Task: estimate the GGA-PBEsol result for B2 MgAu in No. 221 (ε_[001] = -0.8%, uniaxial).
Answer: basal-plane ρλ 8.730 10⁻¹⁶ Ω m², (ρλ)_c 8.761 10⁻¹⁶ Ω m², strain energy -0.230 meV atom⁻¹ and σ (uniaxial, tension positive) 0.274 GPa

Q: What does r²SCAN give for AlB2-type vanadium diboride in No. 191?
A: The electrical resistivity at 300 K is 8.1 μΩ-cm.
In experiments on it, the resistivity is 16 μΩ cm (AlB2 type, 293 K).

Task: estimate the PET-OMat-S+D3(BJ) (machine-learned potential) result for monoclinic Ga₂AlP₂Sb in No. 8 (remark: doubtful).
Answer: orientation-averaged phonon thermal conductivity at room temperature 21.40 W/m·K and κ_l,avg (300 K, no isotope scattering) 21.80 W/m·K

Task: estimate the GGA-PBE result for fcc silver (+1.5% equibiaxial strain in (001)).
Answer: basal-plane ρλ 8.697 10⁻¹⁶ Ω m², (ρλ)_c 8.785 10⁻¹⁶ Ω m², strain energy 1.769 meV atom⁻¹ and half-trace of the in-plane stress tensor (compression negative) 1.050 GPa

Q: What does r²SCAN give for δ-titanium hydride?
A: The volume is 7.1 Å^3/atom.
Experimentally, it has a volume of 7.42 Å³/atom (diffraction).

Q: What does HSEsol give for PtS in P42/mmc (at 12 GPa)?
A: The calculated lowest direct bandgap is 1.553 eV.
In experiments on PtS (tetragonal, B17, P42/mmc) at ambient pressure, the optical gap is 0.8 eV (polycrystal).

Q: What does GGA-PBE give for hcp Hf in P63/mmc?
A: The density of electronic states g(E) within roughly 0.2 eV on either side of the Fermi level is 0.797 states/eV per atom, the average v_F is 3.630 10⁵ m/s, the Hill shear modulus is 56.56 GPa, the polycrystalline Young's modulus (Hill) is 144.6 GPa, the elastic modulus C11 is 182.8 GPa and the elastic modulus C12 is 70.36 GPa.
When it is measured, the shear modulus is 55.8 GPa (polycrystal average from elastic constants), the Young's modulus is 142.9 GPa (polycrystal average from elastic constants), the C11 is 181.1 GPa (single crystal, 298 K) and the C12 is 77.2 GPa (hcp, single crystal, 298 K, contains 4.1 mass% Zr).

Task: estimate the r²SCAN result for rhombohedral CsRbO₆Br₂ in No. 160.
Answer: volume 19.1 Å^3/atom

Task: estimate the GGA-PBEsol result for tetragonal Li₄SO in No. 123 (remark: doubtful: the cell and its end members may not have kept one structure).
Answer: mixing energy relative to Li₂O and Li₂S in the Fm-3m structure 122.5 meV atom⁻¹

Task: estimate the LDA+SOC result for rhombohedral InBPSb in No. 160 (+1.5% equibiaxial strain in (0001)).
Answer: hole conductivity effective mass (directional harmonic mean) 0.115 mₑ

Task: estimate the GGA-PBEsol result for MgHgS2 in P-4m2 (-1% uniaxial strain along [001]).
Answer: volume 23.8 Å^3/atom

Q: What does DFT-LDA give for cubic W₃Nb in No. 221?
A: The volume is 16.1 Å^3/atom.

Task: estimate the GGA-PBEsol result for sphalerite-type cadmium telluride (ε_[111] = -1%, uniaxial).
Answer: average electron effective mass 0.06 mₑ
Experiment gives unstrained CdTe (F-43m) an electron mass of 0.096 m_e (298 K, density-of-states).

Task: estimate the PET-OMAD-S (machine-learned potential) result for tetragonal Zn₂TeSe in No. 115.
Answer: bulk elastic modulus 55 GPa

Task: estimate the GGA-PBE result for rock-salt SrSe in Fm-3m (-2.4% uniaxial strain along [110], other dimensions held) (remark: doubtful).
Answer: average electron effective mass 0.37 mₑ

Task: estimate the r²SCAN result for elpasolite cesium silver antimony chloride (+1.2% equibiaxial strain in (111)).
Answer: volume 30.9 Å^3/atom
As measured, unstrained Cs2AgSbCl6 (Fm-3m) has a volume of 30.32 Å³/atom (213 K, diffraction).